Simulation summary

## C2 Hf3 Nb1 Pb2 (space group P3m1, trigonal)
isotropic Eliashberg theory in PBEsol results
superconducting Tc within the isotropic approximation to Eliashberg theory: 1.2 K

## SnP (space group I4mm)
isotropic Eliashberg theory in PBEsol results
superconducting Tc within the isotropic approximation to Eliashberg theory: 0.0 K
measured: SnP (Fm-3m): superconducting temperature 2.8 K

## SrCu2GeAs (space group I4mm)
isotropic Eliashberg theory in PBEsol results
superconducting Tc within the isotropic approximation to Eliashberg theory: 0.0 K

## α-ThSi2-type lanthanum disilicide (space group I4_1/amd, tetragonal)
isotropic Eliashberg theory in PBEsol results
superconducting Tc within the isotropic approximation to Eliashberg theory: 2.2 K
measured: superconducting temperature 2.3 K (from the heat capacity)

## ullmannite-type PdSbS (space group P213)
isotropic Eliashberg theory in PBEsol results
superconducting Tc within the isotropic approximation to Eliashberg theory: 0.5 K

## Be4 Cu1 Pt1 (space group R3m, rhombohedral)
isotropic Eliashberg theory in PBEsol results
superconducting Tc within the isotropic approximation to Eliashberg theory: 4.7 K

## Zr4Nb5WAl2 (space group Amm2)
isotropic Eliashberg theory in PBEsol results
superconducting Tc within the isotropic approximation to Eliashberg theory: 14.6 K

## copper ditelluride (CuTe2) (space group Pnnm, orthorhombic)
isotropic Eliashberg theory in PBEsol results
superconducting Tc within the isotropic approximation to Eliashberg theory: 1.5 K
measured: CuTe2 (Pa-3): superconducting temperature 1.3 K (roughly, by transport and specific heat, on a single crystal)